At the DFT-r2SCAN level, Nb2VMn3 in R-3m shows a dω/dP of the highest-frequency Γ-point mode of 3.29 cm⁻¹ per GPa, a mode Grüneisen parameter of the highest-frequency zone-center phonon of 1.28, a pressure coefficient of the highest-frequency Raman mode of 2.35 cm⁻¹ per GPa, a minimum Grüneisen parameter of zone-center modes above 50 cm⁻¹ of 0.99, a hydrostatic bulk modulus of 148 GPa and a highest Γ-point phonon frequency without LO–TO splitting of 380 cm⁻¹.
According to DFT-r2SCAN, BaIrO4 in P1 has a ρ_calc of 7.52 g/cm3, an energy relative to the most stable decomposition products of 74 meV per atom and a cohesive energy of 5.00 eV atom⁻¹.
According to PBEsol+DMFT at 600 K with a fixed double counting, half-Heusler TiFeSb (double counting: fixed, bands: pbesol, kelvin: 600) has a magnetic-ion character at the poorer band edge in DMFT, set to 0 if gapless or if a wide band determines the gap of 0.00 %.
At the DFT-r2SCAN level, V5O6 in P-1 (element: Li) shows an average binding energy of interstitial Li of 1.35 eV, an average Li intercalation voltage of 1.35 V, a volume increase of the Li-filled structure relative to the unfilled host of 1.5 %, an energy above competing phases after full Li insertion of 15 meV per atom and a largest strain induced by full lithium uptake of 2.0 %.
According to r2SCAN+rVV10, YNi4PSe4 in R-3m has an E_f of -0.71 eV atom⁻¹.
At the DFT-r2SCAN level, antiperovskite rubidium auride oxide in Pm-3m shows a ρ_calc of 4.66 g/cm3 and a cohesive energy of 2.45 eV atom⁻¹.
At the a Pourbaix diagram (r2SCAN, with tabulated energies of ions and oxides) level, Ta5Re2Os8Al5 in I4/m (pH: 7) shows a thermodynamic driving force for aqueous decomposition at pH 7 and a potential of 1.23 V of 6.06 eV atom⁻¹, a dissolved plus gaseous atom fraction on an O- and H-free basis (pH = 7, E = 1.23 V) of 50 % and a Pilling–Bedworth ratio for the O-containing solids formed at pH 7 and 1.23 V of 1.0.
At the r2SCAN+rVV10 level, ZrTa2O7 in P1 shows a ρ_calc of 7.66 g/cm3, an energy relative to the most stable decomposition products of 35 meV per atom and a cohesive energy of 7.56 eV atom⁻¹.
At the PBEsol+DMFT at 600 K with a fixed double counting, paramagnetic level, Heusler Co2ZrSn in Fm-3m (double counting: fixed, bands: pbesol, kelvin: 600) shows a calculated paramagnetic-phase band gap from dynamical mean-field theory of 0.0 eV, a DMFT mass enhancement of 2.21, a linear specific-heat coefficient γ (DMFT, per f.u.) of 28.7 mJ/(mol K²), a maximum persistent local magnetic moment along one axis in the paramagnetic state (DMFT) of 0.61 Bohr magnetons and a maximum DMFT instantaneous local moment √⟨m_z²⟩ of 1.47 Bohr magnetons.
At the DFT-HSE06 level, NaLi3Hg2O4 in Pm shows a calculated energy gap of 3.46 eV.
According to r2SCAN+rVV10, ZrRu2O7 in C2/c has a largest atomic magnetic moment of 1.06 Bohr magnetons, a volume magnetization μ_0M of 0.00 T and an energetic preference for ferromagnetism over the lowest-lying alternative ordering of -163 meV per magnetic atom.
According to r2SCAN+U, Cu3Co4O7 in P3m1 has a ρ_calc of 6.32 g/cm3 and an energy relative to the most stable decomposition products of 36 meV per atom.